DFT results

Crystal, Symmetry, Case, Theory, Remark, Result, expt.
GeSe2O6 (010) surface, P2_1/c, 7.0 Å film, RPBE, -, γ_surf 0.39 J/m^2, -
GaN, -, "slab cut parallel to the (110) plane, about 10 Å thick", HSE06@PBE, -, ionisation energy 6.62 eV, -
Sn2SSe, R-3m, "(11-20) surface, 8.3 Å film", HSE06@PBE, -, ionisation energy 4.81 eV, -
TiNbAlC (10-10) surface, P-3m1, 5.3 Å film, PBEsol, -, mean nearest-neighbour distance 2.247 Å; z_max − z_min of the slab's atomic positions 5.785 Å; shortest interatomic distance 2.048 Å, -
rhombohedral GeSe (11-20) surface, -, 11.7 Å film, PBEsol, -, E_vac − E_CBM 4.25 eV, GeSe (Pnma): electron affinity 4.27 eV (ionisation energy less the band gap)
CdSiN2 (11-20) surface, R3m, 4.7 Å film, PBEsol, -, mean nearest-neighbour distance 1.806 Å; z_max − z_min of the slab's atomic positions 3.902 Å; shortest interatomic distance 1.642 Å, -
Co2GaAs (001) surface, P2_1, 4.7 Å film, PBE, -, vacuum work function 4.53 eV, -
Rh, Fm-3m, -, r2SCAN, -, bulk modulus K 283 GPa, bulk modulus 270.5 GPa (fcc)
Ge2Si3, C2/m, "(001) surface, 10.6 Å film, hydrogen-capped", PBEsol, -, γ (relative to bulk and molecular H2) 0.509 J/m^2, -
ZrNb3C4, R-3m, -, PET-OMAD-S (machine-learned potential), -, V/N 11.4 Å³ per atom, -
Cs2YAgF6, Fm-3m, -, PBEsol, -, theoretical widest gap in the density of states around E_F 3.146 eV; theoretical energy gap between occupied and unoccupied states 3.146 eV, -
ZrO2, -, "slab cut parallel to the (100) plane, about 9 Å thick", HSE06, -, ionisation energy 6.03 eV, -
SnSTe, P3m1, "neutral tellurium on the sulfur site (Te_{S}) (site 1 of 2), 24-atom cell", PBE+D3(BJ), -, average outward breathing displacement of the defect's nearest neighbours 0.060 Å; maximum host-atom displacement 0.143 Å, -
tetragonal BaZn2As2, -, "phosphorus-for-arsenic substitution (P_{As}), 1 in 10", vdW-DF, doubtful: it includes the strain energy of another functional's geometry, substitution energy E_sub -0.15 eV, -
InGaSe2, P63mc, "sheet, 2 layers", LDA, -, theoretical E_g^dir 1.172 eV, -
Al2In2PAs2Sb, Pmm2, -, PBE, -, v_L (polycrystal) 4.638 km/s; aggregate shear-wave velocity V_S 2.613 km/s; Debye temperature from elastic constants 288.1 K, -
Ti5SiN8, I-4, "neutral hydrogen interstitial (H_{i}), 28-atom cell", r2SCAN, doubtful, net spin magnetisation per cell 0.408 μ_B; maximum site-projected spin moment 0.067 μ_B, -
TlPbBr3, Pnma, -, revPBE, doubtful, reciprocal of the direction-averaged inverse hole effective mass 0.858 mₑ, -
CdAl5, P2/m, -, SCAN, -, density of states within about 0.2 eV of the Fermi energy 0.378 states/eV per atom, -
rocksalt EuO, -, -, PBE, doubtful, density of states within about 0.4 eV of the Fermi energy 0.791 states/eV per atom; DOS spin polarization near E_F 82.94 %, -
In2Al2P3As, Cm, "neutral phosphorus vacancy defect (v_{P}) (next to 1 Al and 3 In), under +0.5% of biaxial strain in the (001) plane (on the ordered crystal's own axes), 48-atom cell, from the pure elements", r2SCAN, doubtful, defect formation enthalpy ΔH_f 3.22 eV, -
InGaSb2, Pmn2_1, -, PBEsol, -, length of lattice vector a 4.446 Å; cell length b 7.736 Å; lattice constant c 7.330 Å; density 5.638 g/cc; mean nearest-neighbour distance 2.689 Å; Ga–neighbour distance averaged over the 4 closest atoms 2.673 Å, -
Pt2Si, P31m, "silver-for-platinum substitution (Ag_{Pt}) (11-fold site), 1 in 18", PBEsol, -, length of lattice vector a 6.453 Å; lattice constant c 3.589 Å; ⟨d⟩ from the doped site to its 11 NNs 2.825 Å; change in average atomic volume 0.401 %, -
Ba2RuSnO6, Fm-3m, -, PBE, -, net magnetization 0.22 μ_B/atom, -